Task: estimate the r2SCAN+U result for triclinic Li₃Fe₂O₅ (P1̄, triclinic).
Answer: volume 8.5 A^3/atom

Q: What does r2SCAN give for rhombohedral ordered Ge₀.₇₅Si₀.₂₅ (R3̄m, rhombohedral)?
A: The volume is 22.1 A^3/atom.

Task: estimate the r2SCAN+U result for monoclinic CaZn₃Fe₈O₁₆ (C2, monoclinic).
Answer: volume 11.0 A^3/atom

Q: What does r2SCAN+U+rVV10 give for orthorhombic Bi₂CoO₅ (Pmc2₁, orthorhombic)?
A: The volume is 13.2 A^3/atom.

Q: What does r2SCAN+rVV10 give for orthorhombic Cr₂Sn₂S₅ (Pbcm, orthorhombic)?
A: The volume is 21.4 A^3/atom.

Task: estimate the r2SCAN result for WBeB (P-62m).
Answer: volume 9.5 A^3/atom

Task: estimate the r2SCAN result for rhombohedral Mg₂Nb₃W₅ (R3̄m, rhombohedral).
Answer: volume 17.2 A^3/atom

Task: estimate the r2SCAN result for trigonal YSc₃Fe₆Si₂ (P3m1, trigonal).
Answer: volume 15.0 A^3/atom

Task: estimate the r2SCAN+U result for corundum-type Ga₂O₃.
Answer: volume 9.6 A^3/atom
When Ga2O3 (C2/m) is measured, the volume is 10.44 Å³/atom (273 K, diffraction).

Q: What does r2SCAN give for hexagonal YNiPt (P6₃/mmc, hexagonal)?
A: The volume is 18.9 A^3/atom.

Q: What does r2SCAN give for LiTmTa5 (P4mm)?
A: The volume is 19.8 A^3/atom.

Task: estimate the r2SCAN result for tetragonal Sc₂InN₃ (P4/nmm, tetragonal) (spin-unpolarized).
Answer: volume 15.8 A^3/atom

Q: What does r2SCAN give for SrTi2H6 (P-1)?
A: The volume is 11.2 A^3/atom.

Task: estimate the r2SCAN+U result for monoclinic MnRuO₄ (P2₁/c, monoclinic).
Answer: volume 9.9 A^3/atom

Task: estimate the r2SCAN result for V4Mn2C5 (C2/m).
Answer: volume 9.6 A^3/atom

Q: What does r2SCAN give for monoclinic BeWO₃ (P2₁/c, monoclinic)?
A: The volume is 9.3 A^3/atom.